Calculated properties

| compound | symmetry | system | theory | remark | result | lab value |
|---|---|---|---|---|---|---|
| Sc2HfO5 | Cmc21 | -2.4% uniaxial strain along [100] | DFT (PBEsol) | - | volume per atom 13.1 A^3/atom | - |
| Zn2CdMgO4 | P3m1 | - | DFT (PBE) | - | calculated E_gap 0.48 eV | - |
| SnSi5Ge6 | P3m1 | (0001)-plane biaxial strain: +3% | PET-OMat-S (machine-learned potential) | - | volume per atom 24.3 A^3/atom | - |
| mercury gallium sulfide | Aem2 | - | PW91 | - | calculated E_gap 1.09 eV | HgGa2S4 (I-4): band gap = 2.84 eV |
| TiGeN2O | Cc | - | GLLB-SC | - | calculated E_g^dir 4.542 eV | - |
| SnGe2SiO8 | C2 | - | DFT (PBEsol) | - | lattice parameter a 7.049 Å; unit-cell parameter b 7.016 Å; unit-cell parameter c 7.419 Å; calculated density 3.802 g cm⁻³; mean NN distance 1.719 Å; interaxial angle β in the conventional cell 90.05 degrees | - |
| ordered InSe0.75S0.25 | R3m | - | HSE06 hybrid DFT | - | calculated E_g^dir 0.748 eV | - |
| Pb3AsPO8 | R3m | - | vdW-DF-cx | - | electron effective mass 0.59 m_0 | - |
| CsTe2S6 | R-3m | - | DFT (PBEsol) | - | volume per atom 29.6 A^3/atom | - |
| barium tin oxide | Pm-3m | constrained to the BaFeO3 lattice | r2SCAN meta-GGA | - | mean NN distance 2.134 Å; mean Sn-site bond distance (CN = 6) 1.971 Å | - |
| rhombohedral elemental antimony | R-3m | (0001)-plane biaxial strain: +1.5% | WC | - | E_strain 4.083 meV per atom; average in-plane stress (σ_xx + σ_yy)/2 (tensile > 0) 1.405 GPa | - |
| Ga2InAs2Sb | P3m1 | (10-10)-plane biaxial strain: +2% | DFT-LDA | - | unit-cell parameter c 10.46 Å; calculated density 5.492 g cm⁻³; mean NN distance 2.521 Å; shortest bond length from As to its first coordination sphere 2.451 Å; longest center-to-vertex distance in the As coordination polyhedron 2.654 Å; strain along the (10-10) plane normal -1.378 % | - |
| hcp cadmium metal | - | - | DFT (PBEsol) | - | D(E) averaged from about 0.2 eV below to about 0.2 eV above E_F 0.220 states/eV per atom; mean Fermi velocity ⟨v_F⟩ 14.26 10⁵ m/s | - |
| Ni3CoSi8 | Pm-3m | (001)-plane biaxial strain: -0.5% | SevenNet-0 (machine-learned potential) | - | E_strain 0.111 meV per atom; average in-plane stress (σ_xx + σ_yy)/2 (tensile > 0) -0.281 GPa | - |
| GaInZn3O6 | R3m | at a pressure of 10 GPa | SevenNet-l3i5 (machine-learned potential) | - | volume per atom 11.6 A^3/atom | - |
| Pb2ZrTiO6 | Pmm2 | - | HSE06 hybrid DFT | - | calculated E_g^dir 3.683 eV | - |
| 1H-AlCaSi | - | (0001)-plane biaxial strain: +0.5% | MACE-MPA-0 (machine-learned potential) | - | E_strain 0.646 meV per atom; average in-plane stress (σ_xx + σ_yy)/2 (tensile > 0) 0.913 GPa | - |
| TaV4C5 | I4/mmm | - | DFT (PBE) | doubtful: it includes the strain energy of another functional's geometry | enthalpy of formation -0.51 eV atom⁻¹ | - |
| lead titanium oxide | Imma | - | DFT (PBEsol) | - | volume per atom 12.1 A^3/atom | PbTiO3 (P4mm): volume = 12.68 Å³/atom (298 K, diffraction) |
| antiperovskite AlSc3N | - | - | MACE-MPA-0 (machine-learned potential) | - | v_L (polycrystal) 7.872 km/s; transverse sound velocity v_t of the polycrystalline aggregate 4.838 km/s; Debye temperature from elastic constants 616.6 K | - |
| zinc silicon diphosphide | Pmm2 | - | DFT (PBE) | - | volume per atom 19.3 A^3/atom | - |
| In2Fe4NbTa | R-3m | (0001)-plane biaxial strain: +1.2% | PET-OMAD-S (machine-learned potential) | - | volume per atom 14.1 A^3/atom | - |
| SnZrPb2O6 | P4/mmm | - | DFT (PBEsol) | - | calculated E_gap 2.04 eV | - |
| Ni2PCl | P3m1 | - | DFT (PBE) | - | volume per atom 15.9 A^3/atom | - |